Computed values

crystal & symmetry & system & method & remark & result & experiment \\
\hline
CaZrSi$_2$ & Amm2 & (001) biaxial strain, ε = +1% & DFT-PBEsol & - & longest distance from Zr to its first shell of neighbours 3.020 Å; strain normal to the (001) plane -0.495 % & - \\
open-framework Si (Si24) & - & (100) biaxial strain, ε = -1.5% & GFN1-xTB (tight binding) & - & volume 23.3 Å³ per atom & unstrained Si (Fd-3m): volume 20.02 Å³/atom (diffraction) \\
HfZrTi2Si4 & Pm & - & DFT-PBEsol & - & energy of formation -0.89 eV per atom & - \\
ordered In$_{0.75}$Ga$_{0.25}$Te$_{0.5}$Se$_{0.5}$ & Cm & uniaxial strain ε = -0.5% along [100] & PBE+D3(BJ) & - & energy relative to the unstrained cell 0.118 meV/atom; uniaxial stress, positive in tension -0.118 GPa & - \\
RhNiAl2 & P4/mmm & - & DFT (LDA) & - & density of states within about 0.2 eV of the Fermi level 0.427 states/eV per atom; mean Fermi velocity 4.763 10⁵ m/s & - \\
Sr$_2$SnTiO$_6$ & I4/m & - & DFT-PBEsol & - & energy of formation -2.78 eV per atom & - \\
B$_2$NP & P-6m2 & - & DFT (r2SCAN) & doubtful: it includes the strain energy of another functional's geometry & energy of formation 0.08 eV per atom & - \\
Fe$_2$PtNi$_9$ & P4/mmm & - & DFT-PBE & - & density of states within about 0.4 eV of the Fermi level 1.092 states/eV per atom; spin polarisation near the Fermi level -54.36 %; largest spin moment on one atom 2.894 μB & - \\
beta-Y$_2$Si$_2$O$_7$ & - & under uniaxial strain of +3% in the [001] direction, other dimensions fixed & DFT (r2SCAN) & - & mean electron mass 0.52 electron masses & - \\
ordered In$_{0.4}$Ga$_{0.2}$Al$_{0.4}$As & R3m & (11-20) biaxial strain, ε = -1% & PBE+D3(BJ) & - & calculated band gap 0.18 eV & - \\
Ga3AlN2As2 & Cmm2 & - & DFT-PBEsol & - & density 5.299 g/cm³; mean distance to the nearest neighbour 2.101 Å; lattice constant a 7.117 Å; lattice constant b 7.185 Å; lattice constant c 5.074 Å; mean distance from the As site to its 4 nearest neighbours 2.372 Å & - \\
Ga$_3$Al$_3$P$_5$As & Pmm2 & uniaxial strain ε = +1% along [100] & HSE06@PBE & - & calculated band gap 2.14 eV & - \\